Calculated properties

Crystal & Space group & Case & Theory & Remark & Result & experiment \\
\hline
MnMgOS & Cm, #8 & in the MnFeOS lattice & GGA-PBE & - & maximum atom-resolved spin moment 4.255 μB & - \\
Fe$_5$Ni & R$\bar{3}$m, #166 & (11$\bar{2}$0) biaxial strain, ε$_∥$ = +1.6%, ε$_⊥$ = 0 & GGA-PBE & - & maximum atom-resolved spin moment 2.840 μB; strain energy per atom 5.759 meV atom⁻¹; average of the two in-plane principal stresses (tension taken as positive) 4.257 GPa & - \\
Mn$_3$SeO$_6$ & R3, #146 & in the Mn$_3$TeO$_6$ lattice & GGA-PBEsol & - & maximum atom-resolved spin moment 4.377 μB & - \\
CuCrO$_2$ & C2/m, #12 & - & PBE+U & - & maximum atom-resolved spin moment 2.924 μB & CuCrO2 (R-3m): ordered moment 2.8 μB (single crystal, for Cr, 5 K, neutron diffraction) \\
cubic LaCoO$_3$ & Pm$\bar{3}$m, #221 & 2.5 GPa & r²SCAN+rVV10 & doubtful & maximum atom-resolved spin moment 1.528 μB & - \\
KMoAl$_2$F$_6$ & Fm$\bar{3}$m, #225 & in the KMoTl$_2$F$_6$ lattice & GGA-PBE & - & maximum atom-resolved spin moment 2.507 μB & - \\
Mg$_2$MnO$_4$ & Pbam, #55 & - & r2SCAN meta-GGA & - & maximum atom-resolved spin moment 2.940 μB & - \\
Mn$_4$O$_3$S$_3$ & R32, #155 & - & GGA-PBE & - & maximum atom-resolved spin moment 3.865 μB & - \\
CoBi$_2$VO$_6$ & C2/c, #15 & - & PBE+U & - & maximum atom-resolved spin moment 2.710 μB & - \\
CuV$_2$Se$_4$ & Fd$\bar{3}$m, #227 & in the CuCr$_2$Se$_4$ lattice & GGA-PBEsol & - & maximum atom-resolved spin moment 1.499 μB & - \\
Ag$_3$FeNi$_2$O$_6$ & C2/m, #12 & - & PBE+U & - & maximum atom-resolved spin moment 4.240 μB & - \\
cubic V$_4$GaS$_8$ & - & ε_[001] = +2.4%, uniaxial & HSE06 hybrid DFT & - & maximum atom-resolved spin moment 1.439 μB & V4GaS8 (R3m): ordered moment 0.3 μB (for V, the larger of two sites' moments, at 1.5 K, by neutron diffraction, on a powder) \\
layered Li2MnO3 & C2/m & +3% biaxial strain in the (001) plane, other dimensions held & DFT-LDA & - & maximum atom-resolved spin moment 2.548 μB; strain energy per atom 14.16 meV atom⁻¹; average of the two in-plane principal stresses (tension taken as positive) 9.848 GPa & unstrained Li2MnO3 (C2/m): ordered moment 2.345 μB (for Mn, 6 K, neutron powder diffraction) \\
Gd$_2$O$_2$Se & P$\bar{3}$m1, #164 & ε_[0001] = -3.6%, uniaxial & HSE06 hybrid DFT & - & maximum atom-resolved spin moment 6.851 μB & - \\
Fe2Ni & Fm-3m & - & GGA-PBEsol & - & maximum atom-resolved spin moment 2.727 μB; orientationally averaged unscreened plasma frequency 5.366 eV; orientationally averaged ρλ figure of merit 7.545 10⁻¹⁶ Ω m² & - \\
ZrTi$_2$NbO$_8$ & P$\bar{1}$, #2 & - & r²SCAN+rVV10 & - & maximum atom-resolved spin moment 0.358 μB & - \\
NiCl$_2$ & - & 2D sheet & rVV10 & - & maximum atom-resolved spin moment 1.459 μB & - \\
GdYBr$_6$ & - & 2D sheet, isotropic in-plane strain of -1% & GGA-PBE & - & maximum atom-resolved spin moment 6.767 μB; strain energy per atom 0.865 meV atom⁻¹; mean in-plane 2D stress (positive = tensile) -0.211 N/m & - \\
La3FeSnO8 & Cmcm & - & r2SCAN meta-GGA & - & maximum atom-resolved spin moment 3.970 μB & - \\
LiCrS$_2$ & C2/m, #12 & - & MS2 & - & maximum atom-resolved spin moment 2.763 μB & LiCrS2 (P-3m1): ordered moment 2.26 μB (powder, for Cr, neutron diffraction) \\
Lu$_2$Co$_2$Al & Fdd2, #43 & - & GGA-PBE & - & maximum atom-resolved spin moment 0.000 μB & - \\
RbNiMn3O8 & C2/m & - & PBE+U & - & maximum atom-resolved spin moment 3.220 μB & - \\
LiMn2F5 & Cmcm & - & PBE+U & - & maximum atom-resolved spin moment 4.680 μB & - \\
Sr$_3$Ni$_2$O$_5$ & Immm, #71 & (100)-plane biaxial strain: -1.2% & GGA-PBE & - & maximum atom-resolved spin moment 0.211 μB; strain energy per atom 3.476 meV atom⁻¹; average of the two in-plane principal stresses (tension taken as positive) -3.233 GPa & - \\